Computed values

orthorhombic Ba3HfTi2O9 (space group Amm2)
functional: DFT-PBEsol
volume: 13.3 Å³ per atom

orthorhombic NbWTi2O8 (space group Immm), +3% uniaxial strain along [100]
functional: vdW-DF-cx
volume: 11.1 Å³ per atom

RbCo2Ta3O10 (space group P4/mmm)
functional: PBE+U
volume: 14.7 Å³ per atom

monoclinic ordered SnS1.25Se0.75 (space group Cm), -0.8% biaxial strain in the (001) plane
functional: DFT-PBEsol
volume: 24.0 Å³ per atom

Ga2InAlP4 (space group P3m1)
functional: DFT (LDA)
volume: 21.2 Å³ per atom

hexagonal MgCd2Se3 (space group P6_3mc)
functional: SevenNet-l3i5 (machine-learned potential)
volume: 29.0 Å³ per atom

Au2In2SeS3 (space group C2)
functional: r²SCAN+D3(BJ)-ATM
volume: 24.8 Å³ per atom

monoclinic InGa2AlAs4 (space group Cm)
functional: DFT (LDA)
volume: 23.4 Å³ per atom

trigonal HfSSe (space group P3m1)
functional: DFT (LDA)
volume: 21.8 Å³ per atom

soda niter (NaNO3)
functional: SevenNet-l3i5+D3(BJ) (machine-learned potential)
volume: 12.4 Å³ per atom
experiment: volume 12.69 Å³/atom (diffraction)

NbMoRuCo (space group Pmmm), +0.5% biaxial strain in the (100) plane
functional: PET-OMat-S (machine-learned potential)
volume: 14.6 Å³ per atom

cubic Nb3Cr3C (space group Fd-3m)
functional: DFT-PBE
volume: 13.8 Å³ per atom

rhombohedral MgSnAs2 (space group R3m), -3% uniaxial strain along [0001]
functional: DFT-PBEsol
volume: 27.7 Å³ per atom

K2AgBi (space group Cmcm), -1.5% uniaxial strain along [100]
functional: DFT-PBE
volume: 36.6 Å³ per atom
experiment: unstrained K2AgBi (C2221): volume 35.01 Å³/atom (diffraction)

tetragonal LaTeCl (space group P4/nmm), -3.6% uniaxial strain along [110]
functional: SCAN
volume: 28.1 Å³ per atom

orthorhombic PbSi3C4 (space group Amm2), Imm2 order
functional: DFT-PBEsol
volume: 12.1 Å³ per atom

GeSiC2 (space group P-6m2)
functional: DFT (LDA)
volume: 14.4 Å³ per atom

monoclinic SnGeSb2Te5 (space group Cm)
functional: DFT-PBE
volume: 33.2 Å³ per atom

orthorhombic ordered SnS0.5Se0.5 (space group Amm2)
functional: DFT (LDA)
volume: 23.5 Å³ per atom

tetragonal Ga4PBi2Sb (space group I-42m)
functional: DFT-PBEsol
volume: 27.6 Å³ per atom

tetragonal HfZrTi2O8 (space group I-4m2)
functional: DFT-PBEsol
volume: 12.1 Å³ per atom

FeB-type hafnium monosilicide, -1.2% biaxial strain in the (100) plane
functional: DFT-PBEsol
volume: 16.5 Å³ per atom
experiment: unstrained HfSi (Pnma): volume 16.97 Å³/atom (diffraction)

orthorhombic Nb3Mo3PtAl (space group Pmm2), -2.25% biaxial strain in the (100) plane
functional: PET-MAD-S 1.6 (machine-learned potential)
volume: 15.8 Å³ per atom

tetragonal MnFe (space group P4/nmm)
functional: DFT-PBEsol
volume: 10.8 Å³ per atom